Computed values

| compound | space group | case | method | remark | result | expt. |
|---|---|---|---|---|---|---|
| Rb2ThCl4IBr | Cm | on the lattice of Cs2ThCl4IBr | DFT-PBEsol | - | lowest q = 0 optical phonon frequency ν_opt (minus sign if imaginary) 14.33 cm⁻¹ | - |
| Ag2Zn2TeO6 | C2/m | - | PBEsol+U | - | average electron effective mass 0.47 m₀ | - |
| t-LaVO4 | - | ε = +3% along [001], all other strain components zero | DFT-HSE06 | - | computed band gap 4.43 eV | unstrained LaVO4 (monoclinic monazite, P21/c): band gap = 3.5 eV (powder) |
| Mo4SnGeC2 | P-6m2 | on the lattice of Mo4AlGeC2 | r²SCAN+SOC | - | computed band gap 0.00 eV | - |
| Sr3P2 | C2/m | - | DFT-HSE06 | - | ΔHf -1.18 eV atom⁻¹ | Sr3P2 (phase not stated): formation enthalpy = -152 kcal/mol (298 K) |
| PtS2 | P63mc | - | r²SCAN+D3(BJ)+SOC | - | mean atomic volume 19.2 Å³ per atom | PtS2 (P-3m1): volume = 18.26 Å³/atom (diffraction) |
| ScNiF6 | R-3 | at 6 gigapascals | r²SCAN+rVV10 | - | mean atomic volume 11.0 Å³ per atom | - |
| LaBiTiAlO6 | R3 | - | HSE03 | - | computed band gap 1.47 eV | - |
| Ag4TiTe4 | I-42m | - | DFT-r2SCAN | - | lowest q = 0 optical phonon frequency ν_opt (minus sign if imaginary) 30.88 cm⁻¹; direction-averaged optical dielectric constant 9.243; zero-frequency electronic refractive index (directional average) 3.040 | - |
| RbBaSb | P4/nmm | - | DFT-PBEsol | doubtful | direction-averaged optical dielectric constant 6.018; lattice thermal conductivity at room temperature, averaged over x, y and z 1.158 W/(m·K); lattice thermal conductivity κ⊥ (normal to c) at room temperature 1.276 W/(m·K); κL along the c axis at room temperature 0.923 W/(m·K); average lattice thermal conductivity of the isotopically pure crystal at room temperature 1.160 W/(m·K); zero-frequency electronic refractive index (directional average) 2.453 | - |
| D022 VNi3 | - | +1.6% strain applied along the [001] axis | r²SCAN-L | - | mean atomic volume 11.1 Å³ per atom | unstrained VNi3 (I4/mmm): volume = 11.31 Å³/atom (diffraction) |
| NbRh | P4/mmm | - | DFT-r2SCAN | - | density of states N(E) averaged over approximately EF ± 0.2 eV 0.787 states/eV per atom; ⟨vF⟩ 6.301 10⁵ m/s | - |
| orthorhombic ZnAs | - | - | DFT-PBEsol | - | lowest q = 0 optical phonon frequency ν_opt (minus sign if imaginary) 49.99 cm⁻¹; lattice thermal conductivity at room temperature, averaged over x, y and z 2.828 W/(m·K); average lattice thermal conductivity of the isotopically pure crystal at room temperature 2.840 W/(m·K) | thermal conductivity = 2 W/(m K) (295 K, total conductivity measured at 2-400 K) |
| Ru2O3 | C2/c | - | DFT-PBEsol | - | calculated density 8.100 g/cm^3; avg. NN distance rNN 1.996 Å; unit-cell parameter a 9.001 Å; lattice constant b 4.827 Å; c 5.641 Å; β (conventional cell) 123.2 degrees | - |
| AgAlS2 | P3m1 | ε_biax = +1% in the (10-10) plane, all other strains zero | DFT-PBEsol | - | lowest q = 0 optical phonon frequency ν_opt (minus sign if imaginary) 39.05 cm⁻¹ | - |
| KAlO2 | Pna21 | - | r²SCAN+rVV10 | - | ΔHf -2.84 eV atom⁻¹ | KAlO2 (Pbca): formation enthalpy = -1141 kJ/mol (298 K) |
| Zr2Ga | I4/mcm | - | MACE-MPA-0 (machine-learned potential) | - | ΔHf -0.47 eV atom⁻¹ | formation enthalpy = -160.2 kJ/mol (powder, high-temperature direct synthesis calorimetry) |
| Sc3C2 | R-3c | - | PET-OMAD-S (machine-learned potential) | without LO-TO splitting | highest-frequency Γ mode without LO–TO splitting 580 cm⁻¹ | - |
| SrCaRh3Zn | R3m | - | DFT-HSE06 | - | mean atomic volume 18.4 Å³ per atom | - |
| Ti3Mn | Immm | - | MACE-MPA-0 (machine-learned potential) | - | compression modulus 154 GPa | - |
| ZrMgSi | P-6m2 | at the lattice parameters of ZrZnSi | DFT-r2SCAN | - | in-plane ρλ product 50.78 10⁻¹⁶ Ω m²; out-of-plane (c-axis) ρλ product 48.46 10⁻¹⁶ Ω m² | - |
| SrAu2Sn2 | I4/mmm | on the lattice of SrAu2Al2 | WC | - | computed band gap 0.00 eV | - |
| YAuGa | P63/mmc | - | DFT-PBEsol | - | ΔHf -0.85 eV atom⁻¹ | - |
| Hf2GaC | P63/mmc | - | DFT-r2SCAN | - | ΔHf -0.87 eV atom⁻¹ | - |